DFT results

| crystal | symmetry | system | functional | remark | result | observed |
|---|---|---|---|---|---|---|
| Pd3In | Pm-3m | Sb substituting for Pd, 1 in 24 | r²SCAN | - | density of electronic states g(E) within roughly 0.4 eV on either side of the Fermi level 0.413 states/eV per atom | - |
| Be1 Sb2 | C2/c, monoclinic | - | r²SCAN | - | enthalpy of formation -0.01 eV per atom | - |
| gamma-ZrH | - | (101) facet, 5.4 Å film | LDA | - | E_vac − E_F 4.35 eV | - |
| Bi1 Br6 Cs1 Sn1 | P-31c, trigonal | - | GGA-PBEsol | - | lattice constant a 7.517 Å; cell length c 15.73 Å; ρ 4.056 g/cm3; mean nearest-neighbor separation 2.957 Å; average distance from Br to its 2 nearest neighbors 2.914 Å | - |
| Se6 Ti1 V2 | - | point defect Ti(V)^0 in a sheet, 27-atom cell | WC | - | density of electronic states g(E) within roughly 0.4 eV on either side of the Fermi level 0.420 states/eV per atom; spin polarization near the Fermi level 48.71 %; maximum atom-resolved spin moment 1.388 μB | - |
| Nb4W3Mo4 | - | (110) film, about 9 Å thick (on the ordered crystal's own axes), with Co for the outermost W | r²SCAN | doubtful | E_vac − E_F 4.08 eV | - |
| C1 Ge2 Si5 | Cm, monoclinic | (010) facet, 9.2 Å film | r²SCAN+D3(BJ)+SOC | - | calculated electronic band gap 0.23 eV | - |
| chalcopyrite CuGaS2 | - | point defect Ti(Ga), 6.25% Ti | GGA-PBEsol | doubtful | calculated largest energy gap near the Fermi level 0.723 eV | undoped CuGaS2 (chalcopyrite, I-42d): band gap 2.4 eV |
| Ge1 Lu2 O7 Sn1 | Imma, orthorhombic | - | HSE03 | - | absorption edge at α = 10 μm⁻¹ 5.966 eV; reflectance R at λ = 589 nm 10.79 %; refractive index at a wavelength of 589 nm 1.978; 589 nm extinction coefficient 0.000; refractive index at a wavelength of 193 nm 2.462; 193 nm extinction coefficient 0.256 | - |
| Sn3 Sr2 Zn5 | P4mm, tetragonal | point defect V(Sr)^0 (next to 4 Sn and 12 Zn), 30-atom cell | LDA | - | density of electronic states g(E) within roughly 0.4 eV on either side of the Fermi level 0.323 states/eV per atom | - |
| Cu1 Si1 Y1 | P-6m2, hexagonal | (11-20) facet, 12.2 Å film | GGA-PBEsol | - | E_vac − E_F 3.88 eV | - |
| Al2 Pt3 | P6_3/mmc, hexagonal | (0001) facet, 13.0 Å film | r²SCAN+SOC | - | E_vac − E_F 4.87 eV | - |